With optB88-vdW, we obtain for MgZnSe2 (P3m1) a V/N of 25 Å³ per atom. Calculations on ordered HgS0.5Se0.5 (P3m1) (under biaxial strain of +2.4% in the (0001) plane) with PBEsol yield a V/N of 28 Å³ per atom. Calculations on SrCaFe2O6 (P4/mmm) (-1.5% biaxial strain in the (100) plane) with SevenNet-l3i5 (machine-learned potential) yield a V/N of 11 Å³ per atom. With MACE-MPA-0 (machine-learned potential), we obtain for C14 TiFe2 a V/N of 13 Å³ per atom. In experiments on it, the volume is 13.00 Å³/atom (diffraction). With optB88-vdW, we obtain for ZrSn3S8 (C2/m) (+1% uniaxial strain along [010]) a V/N of 24 Å³ per atom. With PBE+D3(BJ), we obtain for TeSe (P3_221) (under biaxial strain of +0.8% in the (0001) plane) a V/N of 28 Å³ per atom. Calculations on K2TaCl6 (Fm-3m) with PET-OMAD-S (machine-learned potential) yield a V/N of 26 Å³ per atom. Experimentally, it has a volume of 27.72 Å³/atom (293 K, diffraction). With LDA, we obtain for SbNbTe4 (P-6m2) (+1.2% uniaxial strain along [1-100]) a V/N of 27 Å³ per atom.